[DFT-PBEsol] YScInN3 (Cmmm): formation energy = -1.2 eV per atom
[DFT-PBE] Ni2AlFe (P4/mmm), +3% uniaxial strain along [001]: mean transverse strain = -1.268 %
[DFT-PBEsol] Ni8AuFe3 (Pmmm, no. 47): density = 10.28 g/cm³, mean distance to the nearest neighbour = 2.463 Å, lattice constant a = 3.535 Å, lattice constant b = 3.569 Å, lattice constant c = 10.67 Å, mean distance from the Au site to its 12 nearest neighbours = 2.583 Å
[DFT (LDA)] titanium(III) nitride (TiN), +0.5% [001] uniaxial strain: volume = 9 Å³ per atom; vs measured: unstrained TiN (Fm-3m): volume 9.49 Å³/atom (diffraction)